DFT results

Q: What does PET-OMat-S (machine-learned potential) give for GaAl2In3N6 (C2/m, monoclinic)?
A: The volume is 11 Å³ per atom.

Task: estimate the DFT (LDA) result for NiFe3Lu2B4C2 (C222, orthorhombic).
Answer: volume 10 Å³ per atom

Q: What does DFT (r2SCAN) give for Ba4Ge2Se4TeS3 (Pm)?
A: The volume is 31 Å³ per atom.

Task: estimate the PET-OMAD-S (machine-learned potential) result for SnHg2Se4 (C2, monoclinic).
Answer: volume 28 Å³ per atom
As measured, SnHg2Se4 (I-4) has a volume of 27.55 Å³/atom (diffraction).

Q: What does DFT-PBE give for copper?
A: The volume is 12 Å³ per atom.
In experiments on it, the volume is 11.49 Å³/atom (180 K, diffraction).

Q: What does MACE-MPA-0 (machine-learned potential) give for In2AlScO6 (R3, rhombohedral)?
A: The volume is 12 Å³ per atom.

Q: What does DFT (r2SCAN) give for GeSnSSe (R3m) (remark: doubtful: it relaxed to a cell whose proportions differ from the given one's by over 8%)?
A: The volume is 25 Å³ per atom.

Task: estimate the DFT-PBE result for Zn4TeSe3 (P-43m).
Answer: volume 25 Å³ per atom

Q: What does DFT (r2SCAN) give for VTi2N3 (I4/mmm, tetragonal)?
A: The volume is 9 Å³ per atom.

Task: estimate the DFT-PBEsol result for tetragonal tungsten trioxide (P4/nmm, tetragonal).
Answer: volume 14 Å³ per atom
In the lab, it shows a volume of 13.83 Å³/atom (diffraction).

Task: estimate the PET-OMat-S (machine-learned potential) result for FeBC (P63mc, hexagonal).
Answer: volume 8 Å³ per atom

Q: What does optB88-vdW give for aluminum chloride (C2/m, monoclinic)?
A: The volume is 22 Å³ per atom.
As measured, it has a volume of 22.09 Å³/atom (diffraction).